With HSE06 hybrid DFT, we obtain for ordered Cd$_{0.5}$Hg$_{0.5}$S$_{0.75}$Se$_{0.25}$ in P3m1, no. 156 a calculated bandgap energy of 0.85 eV.
Calculations on a freestanding sheet of B1 N1 in P$\bar{6}$m2, no. 187 (3 monolayers) with non-SCC DFTB+LJ (tight binding) yield a calculated bandgap energy of 3.94 eV. Experimentally, B1 N1 (P-6m2) has an optical gap of 5.83 eV (film, 1 layer, UV-vis absorption).
With HSE03, we obtain for a freestanding sheet of Br5 Cd1 Cl1 Ti1 a calculated bandgap energy of 2.43 eV.
Calculations on As3 B1 In2 (11$\bar{2}$0) in P3m1, no. 156 (8.0-Å-thick slab) with DFT (PBEsol) yield a calculated bandgap energy of 0.64 eV.
Calculations on ordered Ge$_{0.125}$Si$_{0.875}$ in Cm, no. 8 with PBE0@PBE yield a calculated bandgap energy of 1.66 eV.
With optB86b-vdW, we obtain for rutile TiO$_{2}$ (100) in P4$_{2}$/mnm, no. 136 (9.3-Å-thick slab) a calculated bandgap energy of 2.40 eV. In the lab, bulk TiO2 (rutile, P42/mnm) shows a band gap of 3.05 eV (approximate).
Calculations on the (11-20) surface of ScAlN2 in P3m1 (10.0 Å film) with HSE06 hybrid DFT yield a calculated bandgap energy of 3.21 eV.
With DFT-LDA, we obtain for Mo a calculated bandgap energy of 0.00 eV. In experiments on Mo (Im-3m), the band gap is 0 eV (a metal, no gap).
With PBE0@PBE, we obtain for ordered AlP$_{0.5}$Sb$_{0.375}$As$_{0.125}$ in R3m, no. 160 a calculated bandgap energy of 1.85 eV.
Calculations on the (11-20) surface of MgCdS2 in P3m1 (6.1 Å film) with DFT (PBEsol) yield a calculated bandgap energy of 2.57 eV.
Calculations on B1 LiCl (110) (14.3-Å-thick slab) with HSE06@PBE yield a calculated bandgap energy of 6.40 eV. Experimentally, bulk LiCl (rock-salt, Fm-3m) has a band gap of 9.5 eV (approximate).
Calculations on pyrite-type ZnSe$_{2}$ (110) in Pa$\bar{3}$, no. 205 (9.0-Å-thick slab) with HSE06 hybrid DFT yield a calculated bandgap energy of 1.81 eV.
With DFT-LDA, we obtain for C40 TaSi$_{2}$ (0001) (6.6-Å-thick slab) a calculated bandgap energy of 0.00 eV. As measured, bulk TaSi2 (P6222) has a band gap of 0 eV (a metal, no gap).
Calculations on a freestanding sheet of α-MoTe$_{2}$ (2 monolayers) with r2SCAN+rVV10 yield a calculated bandgap energy of 1.13 eV. Experiment gives MoTe2 (P63/mmc) an optical gap of 1.1 eV (nanostructure, 1 layer, absorption spectrum).
With HSE06@PBE, we obtain for ordered Cd$_{0.5}$Mg$_{0.25}$Zn$_{0.25}$S$_{0.5}$Se$_{0.5}$ in Fmm2, no. 42 a calculated bandgap energy of 2.11 eV.
With LDA (VWN), we obtain for CdCr$_{2}$Se$_{4}$ spinel a calculated bandgap energy of 0.00 eV. As measured, it has an optical gap of 1.32 eV (spinel, absorption edge).
With DFT (PBEsol), we obtain for ordered In$_{0.25}$Ga$_{0.75}$P$_{0.5}$As$_{0.5}$ (010) in Cm, no. 8 (4.0-Å-thick slab) a calculated bandgap energy of 1.63 eV.
Calculations on Co1 Ni1 Si2 (100) in Pmn2$_{1}$, no. 31 (7.9-Å-thick slab) with DFT (PBE) yield a calculated bandgap energy of 0.00 eV.
With RPBE, we obtain for ordered TiGa$_{0.5}$Al$_{0.5}$ (110) in Pmmm, no. 47 (9.3-Å-thick slab) a calculated bandgap energy of 0.00 eV.
With DFT (PBEsol), we obtain for B2 CoAl (110) in Pm$\bar{3}$m, no. 221 (8.1-Å-thick slab) a calculated bandgap energy of 0.00 eV. When bulk CoAl (Pm-3m) is measured, the band gap is 0 eV (metallic, no gap).
With revTPSS, we obtain for As2 Ga1 In2 P1 (010) in Cm, no. 8 (4.2-Å-thick slab) a calculated bandgap energy of 1.68 eV.
With rev-vdW-DF2, we obtain for Ge2 Ni1 Pt1 (100) in Pmn2$_{1}$, no. 31 (5.4-Å-thick slab) a calculated bandgap energy of 0.00 eV.
With WC, we obtain for Cl1 Cs1 I2 Sn1 in P4/mmm, no. 123 a calculated bandgap energy of 0.29 eV.
With DFT (PBE), we obtain for ordered Ta$_{0.5}$Nb$_{0.5}$WSe$_{4}$ in Pmm2, no. 25 a calculated bandgap energy of 0.00 eV.
Calculations on a freestanding sheet of S3 Sb2 with HSE06+D3(BJ) yield a calculated bandgap energy of 1.76 eV.
With SCAN, we obtain for Sr2ZrTiO6 in Fm-3m a calculated bandgap energy of 3.07 eV.
Calculations on zinc-blende ZnSe in F-43m with r2SCAN meta-GGA yield a calculated bandgap energy of 2.14 eV. When ZnSe (F-43m) is measured, the band gap is 2.58 eV (298 K).
Calculations on La1 O3 Y1 (001) in C2/m, no. 12 (17.2-Å-thick slab) with HSE06 hybrid DFT yield a calculated bandgap energy of 4.74 eV.
With r2SCAN+D3(BJ), we obtain for a freestanding sheet of Sb2 Se1 Te2 in R3m, no. 160 (layer number N = 1) a calculated bandgap energy of 0.99 eV. In the lab, bulk Sb2 Se1 Te2 (R-3m) shows a band gap of 0.34 eV (296 K, optical transmission).
With DFT (PBEsol), we obtain for the (11-20) surface of KO3Br in R3m (14.8 Å film) a calculated bandgap energy of 3.88 eV.
Calculations on hexagonal-diamond Ge (11$\bar{2}$0) (slab thickness 10.0 Å, H-passivated) with HSE06 hybrid DFT yield a calculated bandgap energy of 1.73 eV.
Calculations on the (001) surface of CsSrBr3 in Pnma (8.1 Å film) with HSE06@PBE yield a calculated bandgap energy of 5.30 eV.